MACE-MPA-0 (machine-learned potential) run on ZrGeO4 (I41md), on the lattice of ZrPbO4 (remark: without LO-TO splitting) finished: ω_max(Γ) = 593 cm⁻¹ [measured: unstrained ZrGeO4 (I41/a): highest zone-centre phonon 802 cm⁻¹ (powder, Raman spectroscopy)]
r2SCAN+D3(BJ) run on carbon dioxide (Pnma), at 3 GPa (remark: without LO-TO splitting) finished: ω_max(Γ) = 2433 cm⁻¹ [measured: CO2 (alpha-CO2 (cubic), Pa-3): highest zone-centre phonon 2344 cm⁻¹ (film, 65 K, infrared transmission spectroscopy)]
DFT (PBEsol) run on Pb2Zn3STe4 (R3m) (remark: without LO-TO splitting) finished: ω_max(Γ) = 248 cm⁻¹
PET-OMAD-S (machine-learned potential) run on YCuSnS3 (P2_1/m) (remark: without LO-TO splitting) finished: ω_max(Γ) = 298 cm⁻¹
DFT (PBEsol) run on NaBeAs (P-6m2) (remark: without LO-TO splitting) finished: ω_max(Γ) = 588 cm⁻¹
DFT (PBEsol) run on Nb4Ta3Mo2 (P-3m1) (remark: without LO-TO splitting) finished: ω_max(Γ) = 220 cm⁻¹
r2SCAN meta-GGA run on BaAg2Se2 (P-3m1), lattice fixed to that of SrAg2Se2 (remark: without LO-TO splitting) finished: ω_max(Γ) = 177 cm⁻¹
DFT (PBEsol) run on CsErS2 (R-3m) (remark: without LO-TO splitting) finished: ω_max(Γ) = 259 cm⁻¹
r2SCAN meta-GGA run on AuGaSnS4 (I-4), lattice fixed to that of AgGaSnS4 (remark: without LO-TO splitting) finished: ω_max(Γ) = 348 cm⁻¹
HSE06 hybrid DFT run on MnGa2In6 (P-62m) (remark: without LO-TO splitting) finished: ω_max(Γ) = 156 cm⁻¹
PET-OMAD-S (machine-learned potential) run on Zr2Mg (I4/mmm) (remark: without LO-TO splitting) finished: ω_max(Γ) = 231 cm⁻¹
DFT (PBEsol) run on BaBi2ZrO6 (R-3) (remark: without LO-TO splitting) finished: ω_max(Γ) = 625 cm⁻¹
DFT (PBEsol) run on Ba2O (P4/nmm) (remark: without LO-TO splitting) finished: ω_max(Γ) = 338 cm⁻¹
DFT-LDA run on LiZnSBr (P3m1) (remark: without LO-TO splitting) finished: ω_max(Γ) = 437 cm⁻¹
DFT (PBEsol) run on Cs2TlVSe4 (I-42m) (remark: without LO-TO splitting) finished: ω_max(Γ) = 381 cm⁻¹
r2SCAN meta-GGA run on Ba3Hf3Sb2P4 (P-1) (remark: without LO-TO splitting) finished: ω_max(Γ) = 313 cm⁻¹